First-principles data

Task: estimate the r²SCAN result for ZrAl<sub>2</sub>BaO<sub>6</sub> (I-42m, No. 121).
Answer: electron effective mass 1.85 mₑ

Task: estimate the r²SCAN result for AlPO<sub>4</sub> (I-4, No. 82).
Answer: electron effective mass 0.56 mₑ

In experiments on Bi2Te2S (R-3m), the band gap is 0.22 eV (polycrystal, from the Seebeck coefficient against temperature).
Q: What does HSE give for Bi<sub>2</sub>Te<sub>2</sub>S (R-3m, No. 166)?
A: The theoretical VBM–CBM gap is 0.4 eV.

Task: estimate the optB86b-vdW result for Mo2SeTe3 (Imm2).
Answer: theoretical minimum direct band gap 0.865 eV

Task: estimate the PET-OMat-S+D3(BJ) (machine-learned potential) result for TiHf<sub>2</sub>S<sub>6</sub> (P-3m1, No. 164) (+1.6% biaxial strain in the (0001) plane).
Answer: strain energy per atom 5.547 meV atom⁻¹ and direction-averaged in-plane stress σ<sub>ip</sub> (positive for tension) 2.628 GPa

Task: estimate the PBE0@PBE result for GeSi2O6 (C222) (+1% uniaxial strain along [001]).
Answer: theoretical minimum direct band gap 6.979 eV

Q: What does rev-vdW-DF2 give for α-Ti?
A: The DOS within ~0.2 eV of E<sub>F</sub> is 1.080 states/eV per atom.

Q: What does GGA-PBE give for Ti<sub>3</sub>NbSi<sub>3</sub>Ge (Pm, No. 6)?
A: The DOS within ~0.2 eV of E<sub>F</sub> is 0.591 states/eV per atom.

Q: What does PW91 give for AlMn (Pm-3m, No. 221) (remark: not the ground state; doubtful)?
A: The DOS within ~0.4 eV of E<sub>F</sub> is 1.644 states/eV per atom.

Task: estimate the SevenNet-l3i5 (machine-learned potential) result for InB<sub>2</sub>P<sub>3</sub> (P3m1, No. 156) (at 8 GPa).
Answer: average volume per atom 14 A^3/atom

In experiments on Nd2O3 (P-3m1), the ordered moment is 1.87 μB (trigonal A-type, ceramic, for Nd, 0.28 K, neutron powder diffraction).
Q: What does GGA-PBEsol give for Nd2O3 (P-3m1)?
A: The maximum local spin moment is 2.826 μB.

Q: What does SevenNet-l3i5 (machine-learned potential) give for W<sub>6</sub>Ta (Fmmm, No. 69)?
A: The Hill shear modulus is 77.70 GPa and the aggregate Young's modulus Y (VRH) is 214.1 GPa.

Q: What does GGA-PBE give for AgNaH<sub>2</sub>O<sub>2</sub> (P2<sub>1</sub>2<sub>1</sub>2, No. 18) (+3% uniaxial strain along [100]) (remark: doubtful)?
A: The hole effective mass (harmonic mean over directions) is 1.604 mₑ.

Task: estimate the GGA-PBE result for HfZr3C2N2 (Cm) (-1.5% biaxial strain in the (100) plane).
Answer: unit-cell parameter a 10.98 Å, lattice constant b 3.231 Å, c lattice constant 5.597 Å, crystallographic density D<sub>x</sub> 8.555 g/cm3, nearest-neighbor distance averaged over all atoms 2.289 Å and minimum distance from Zr to its nearest neighbors 2.292 Å

Q: What does r²SCAN+rVV10 give for pyrite-type PdS<sub>2</sub>?
A: The DOS within ~0.4 eV of E<sub>F</sub> is 0.544 states/eV per atom.

Task: estimate the GGA-PBEsol result for CoFeO<sub>2</sub> (P4/mmm, No. 123) (-0.75% biaxial strain in the (001) plane) (remark: not the ground state).
Answer: strain perpendicular to the (001) plane 0.829 %